| crystal | symmetry | system | theory | remark | result | experiment |
|---|---|---|---|---|---|---|
| Li3Fe2F7 | C2/c | - | PBE+U | - | magnetic moment per atom 0.0 μ_B/atom | - |
| GeN4O2Si2Ti | P1, triclinic | uniaxial [010] strain of -1% | PET-OMAD-S (machine-learned potential) | - | volume per atom 13 Å³ per atom | - |
| Au2K3O2Rb3 | P-4m2, tetragonal | uniaxial [110] strain of -1.2% | SevenNet-l3i5 (machine-learned potential) | - | volume per atom 33 Å³ per atom | - |
| PbO | P4/nmm | on the lattice of SnO | r2SCAN+rVV10 | - | computed band gap Eg 0.7 eV | unstrained PbO (tetragonal alpha-PbO, P4/nmm): band gap = 1.9 eV (optical measurement) |
| Cu2GaInSe4 | I-4, tetragonal | (001) in-plane biaxial strain of +1.2% | PBE0 | doubtful: it includes the strain energy of another functional's geometry | strain energy per atom -1.122 meV atom⁻¹ | - |
| Rb2TaCl6 | Fm-3m | - | DFT-PBE | - | E_form -1.7 eV per atom | Rb2TaCl6 (phase not stated): formation enthalpy = -1669 kJ/mol (single crystal, 298 K) |
| BrCu2Sb | P3m1, trigonal | under an applied pressure of 2 GPa | PBE+D3(BJ) | - | volume per atom 22 Å³ per atom | - |
| ScInN2 | R-3m | -4.5% uniaxial strain along [0001], other dimensions held | optB88-vdW | - | frequency of the lowest Γ-point optical mode (negative values denote imaginary frequencies) 158.2 1/cm | - |